Calculated properties

1. C40 NbSi2 (P6_222): PBEsol length of lattice vector c 6.576 Å; vs experiment: a = 4.805, c = 6.603 Å (single crystal, single-crystal X-ray diffraction)
2. Cs2HgSe2 (Pbam): r²SCAN a-axis lattice constant 8.344 Å, unit-cell edge length b 10.469 Å, length of lattice vector c 4.809 Å; vs experiment: a = 8.185, b = 10.33, c = 4.711 Å (100 K, diffraction, on the paper's own axes)
3. YAG (Y3Al5O12) (Ia-3d), on the r2SCAN structure: r2SCAN with independent particles and r2SCAN's gap, where absorption reaches 1 per μm calculated optical gap 5.68 eV; vs experiment: optical gap = 6.2 eV (garnet, approximate, ultraviolet absorption)
4. Mn2Al3Si3O11(OH)3 (P21/m): rVV10 single-crystal elastic constant C33 264 GPa, single-crystal elastic constant C44 55.5 GPa, single-crystal elastic constant C66 84.0 GPa
5. GdPd (Cmcm): optB86b-vdW (remark: in its own antiferromagnetic order) net magnetic moment μ 0.00 μ_B/atom
6. montebrasite (LiAl(PO4)(OH)): HSEsol calculated band gap E_g 7.97 eV
7. rhombohedral Bi: LDA shear modulus (isotropic average) 19.8 GPa, effective isotropic Young modulus Y 51.6 GPa, effective isotropic Poisson ratio 0.302, single-crystal elastic constant C11 88.7 GPa, single-crystal elastic constant C12 27.9 GPa, single-crystal elastic constant C13 30.7 GPa; vs experiment: shear modulus = 12 GPa (cast), Young's modulus = 33 GPa (rhomboedrisch), Poisson's ratio = 0.33 (polycrystal, 295 K), C11 = 63.7 GPa (single crystal, 295 K), C12 = 24.5 GPa (4.2 K, ultrasonic pulse echo), C13 = 24.7 GPa (trigonal, single crystal, 298 K, adiabatic)
8. sulvanite Cu3VS4 (P-43m): PBE+D3 highest phonon frequency as q → 0 including the nonanalytic term 447 cm^-1
9. Co3Al2Si3O12 garnet: revPBE a-axis lattice constant 11.642 Å; vs experiment: a = 11.459 Å (diffraction)
10. B1 CaSe: RPBE electronic contribution to the dielectric constant 5.43; vs experiment: electronic permittivity = 5.1 (rock-salt)
11. EuIrGe3 (I4mm): HSE06+D3 ΔE_f -0.70 eV atom⁻¹
12. malayaite (CaSnSiO5): PBE average volume per atom 12.7 Å³ per atom; vs experiment: volume = 12.16 Å³/atom (diffraction)